First-principles data

| Formula | Space group | System | Method | Volume [Å³/atom] | experiment |
|---|---|---|---|---|---|
| orthorhombic FeCoNi₂ | No. 47 | - | SevenNet-l3i5 (machine-learned potential) | 11 | - |
| α-manganese arsenide | - | - | MACE-MPA-0 (machine-learned potential) | 17 | MnAs (Pnma): volume 16.73 Å³/atom (diffraction) |
| tetragonal SrAgSF | No. 129 | -1.2% strain applied along the [001] axis | GGA-PBEsol | 18 | - |
| Ta3BiN4O4 | Cm | - | GGA-PBEsol | 14 | - |
| rhombohedral Co₃NiSi₄ | No. 146 | at p = 6 GPa | LDA | 10 | - |
| Li2Fe2PAs | P4mm | +3% biaxial strain in the (110) plane | GGA-PBEsol | 14 | - |
| cubic InSn₃ | No. 225 | - | MACE-MPA-0 (machine-learned potential) | 27 | - |
| rhombohedral silver chromium diselenide | No. 160 | ferromagnetic (10-10) sheets with alternating magnetization | GGA-PBEsol | 20 | AgCrSe2 (R3m): volume 20.66 Å³/atom (4 K, diffraction) |
| Zr3MoC4 | C2/m | - | GGA-PBEsol | 12 | - |
| rhombohedral SbInSe₂Te | No. 160 | - | PET-OMAD-S+D3(BJ) (machine-learned potential) | 26 | - |
| VO2 | I4/m | no spin | GGA-PBE | 12 | VO2 (P21/c): volume 9.84 Å³/atom (diffraction) |
| Ta2CP | P63/mmc | - | r²SCAN | 14 | - |
| tetragonal RhPtAl₂ | No. 123 | - | SevenNet-l3i5 (machine-learned potential) | 14 | - |
| IrO2 | P42/mnm | -1% uniaxial strain along [001] | MACE-MPA-0 (machine-learned potential) | 11 | unstrained IrO2 (P42/mnm): volume 10.68 Å³/atom (diffraction) |
| cubic PbNbO₃ | No. 221 | - | GGA-PBE | 14 | - |
| tetragonal LaAl₄ | No. 139 | - | CHGNet 0.3.0 (machine-learned potential) | 21 | - |
| HfTiNb2N4 | P2/m | - | GGA-PBEsol | 10 | - |
| rhombohedral magnesium tin nitride | No. 160 | - | r²SCAN | 14 | - |
| Ta | Im-3m | - | GGA-PBEsol | 18 | volume 18.06 Å³/atom (diffraction) |
| orthorhombic ordered Sn₀.₅Si₀.₅O₂ | No. 31 | - | PET-MAD-S 1.6 (machine-learned potential) | 10 | - |
| rhombohedral Li₂NbBiO₆ | No. 148 | - | revPBE | 12 | - |
| cubic dititanium carbide | - | -1.5% (001) biaxial strain | r²SCAN | 13 | - |
| germanium | - | - | rev-vdW-DF2 | 23 | volume 22.64 Å³/atom (298 K, diffraction) |
| tetragonal tungsten trisulfide | No. 129 | - | LDA | 27 | - |